Calculated properties

## B20 CoSi (P213), Cd substituting for Si, 1 in 16
PBEsol+DMFT results
maximum dynamically screened moment of a d shell in the paramagnetic state: 0.152 μ_B
largest instantaneous d-shell magnetic moment: 1.304 μ_B

## orthorhombic NbIr (Pmma), vanadium-for-niobium substitution (site 2 of 2), 1 in 12
OFR2 results
average DOS within approximately ±0.4 eV of the Fermi level: 0.876 states/eV per atom

## delafossite AgAlO2 (R-3m), Pt substituting for Ag, 1 in 7
LDA+U results
theoretical max. energy gap near E_F: 1.040 eV
theoretical HOMO-LUMO energy gap ΔE_HL: 0.000 eV
experiment: undoped AgAlO2 (3-layer polytype, R-3m): band gap 3.2 eV (powder, diffuse reflectance)

## tetragonal LaZr2Ga2 (100) (I4/mmm), 6.4 Å film
r2SCAN+SOC results
remark: doubtful: it includes the strain energy of another functional's geometry
surface energy γ: 1.51 J m-2

## triclinic Mg2ZnCoF8 (P-1)
r2SCAN results
V/N: 11.1 A^3/atom

## MgAg2GeSe4 (I-4)
PET-OMat-S (machine-learned potential) results
bulk modulus: 45 GPa

## tetragonal Ag4BiSb3O4S4 (I4mm)
r2SCAN+D3(BJ) results
orientationally averaged effective hole mass (harmonic average): 0.407 m_e

## trigonal BaScIrO6 (11-20) (P312), 5.3 Å film
r2SCAN results
electron affinity: 5.19 eV

## monoclinic Ga2AlP3 (010) (Cc), 11.6 Å film
HSEsol results
theoretical lowest direct band-gap energy E_dir: 2.420 eV

## cubic Sc6Ga2N (111) (Fm-3m), 5.0 Å film
r2SCAN+rVV10 results
surface energy γ: 1.53 J m-2

## TaNbW2C3 (R3m), neutral Ta vacancy, 28-atom cell
BEEF-vdW results
average DOS within approximately ±0.4 eV of the Fermi level: 0.393 states/eV per atom

## orthorhombic AgSbSe (010) (Pnma), 10.7 Å film
PBEsol results
workfunction: 4.78 eV

## hexagonal Zr3GaN2 (P63/mmc)
vdW-DF3-opt2 results
average DOS within approximately ±0.4 eV of the Fermi level: 0.447 states/eV per atom

## Ti2Ru3RhAl2 (Pmm2), neutral Rh vacancy, 32-atom cell, from the pure elements
r2SCAN results
E_form: 2.97 eV

## W2C, (11-20) film, about 10 Å thick, with Mo for the outermost W
r2SCAN results
average DOS within approximately ±0.2 eV of the Fermi level: 0.595 states/eV per atom

## orthorhombic Nb3N (100) (Pnma), 8.2 Å film
HISS+SOC results
workfunction: 3.58 eV

## monoclinic V2Pd5 (001) (C2/c), 7.0 Å film
HSE06 results
average DOS within approximately ±0.2 eV of the Fermi level: 0.352 states/eV per atom
spin polarization P close to the Fermi level: 0.34 %
highest spin moment of any atom: 1.881 μ_B

## Bi2SiO5 (Cmc21)
GW (G0W0 from HSE06) results
theoretical band gap: 4.42 eV

## B19′ TiPd
EAM (force field) results
remark: doubtful
V/N: 16.6 A^3/atom
experiment: TiPd (Pm-3m): volume 16.08 Å³/atom (diffraction)

## Ti2PdN (R-3m), neutral Pd vacancy, 28-atom cell, from the pure elements
r2SCAN+SOC results
remark: doubtful: it includes the strain energy of another functional's geometry
E_form: 2.79 eV

## rhombohedral Cr2GaN (R3m)
PET-OMat-S (machine-learned potential) results
lowest zone-center optical phonon frequency (negative if imaginary): 122.6 cm⁻¹

## monoclinic K2YBiS4 (P2/m), Cd_Bi defect, 1 in 4
PBEsol results
theoretical max. energy gap near E_F: 2.444 eV
theoretical HOMO-LUMO energy gap ΔE_HL: 0.000 eV

## monoclinic Hf2RuSi2 (010) (C2/m), 4.0 Å film
HSE06 results
theoretical band gap: 0.00 eV

## SrMgAg2Ga2, (10-10) film, about 12 Å thick, with Hg for the outermost Ag
PBEsol results
workfunction: 4.22 eV

## orthorhombic Ca2MgPAs (Cmc21)
PBEsol results
remark: without LO-TO splitting
highest Γ-point phonon frequency: 351 cm⁻¹

## tetragonal Sr2Pd4Ge3Si (P-4m2), Cu_Pd defect (site 3 of 3), 1 in 16
r2SCAN results
substitution energy E_sub: 0.88 eV

## Nb3VN4 (P3m1), neutral Nb vacancy (site 3 of 3), 32-atom cell, from the pure elements
r2SCAN results
E_form: 3.10 eV

## rhombohedral Mg4Ag3Ge (11-20) (R-3m), 11.6 Å film
HSE06 results
average DOS within approximately ±0.2 eV of the Fermi level: 0.301 states/eV per atom

## tetragonal Ti2Ag (I4/mmm)
OFR2 results
average DOS within approximately ±0.4 eV of the Fermi level: 0.781 states/eV per atom

## monoclinic Pb3Se2Te (P2/m), neutral V_Pb defect (site 4 of 4), 24-atom cell, from the pure elements
LDA results
remark: doubtful: it includes the strain energy of another functional's geometry
E_form: 2.38 eV

## MoCo3 (Pmmn), (100) surface, 8.0 Å film
r2SCAN results
remark: doubtful
average nearest-neighbour interatomic distance: 2.447 Å
slab thickness between the outermost nuclei: 6.180 Å
smallest interatomic separation: 2.426 Å

## orthorhombic VNi5 (100) (Cmmm), 7.0 Å film
r2SCAN results
theoretical band gap: 0.00 eV